Computed values

Ge3Si (R3m) / AM05 / volume: 22.3 Å³ per atom
NiPdGe (P4/nmm), +1.5% (110) biaxial strain, out-of-plane dimension fixed / HSE06 / calculated band gap: 0.00 eV
BaPtSn2 (R-3m) / PBEsol / elastic Debye temperature: 201.1 K
α-SnS (Pnma) / r²SCAN / lattice constant a: 11.38 Å / lattice constant b: 3.958 Å / lattice constant c: 4.544 Å / density: 4.893 g/cm³ / mean distance to the nearest neighbour: 2.634 Å / shortest distance from Sn to its first shell of neighbours: 2.634 Å; vs lab value: a = 3.98, b = 4.33, c = 11.18 Å (orthorhombic layered, on the paper's own axes), density 5.22 g/cm³ (herzenbergite)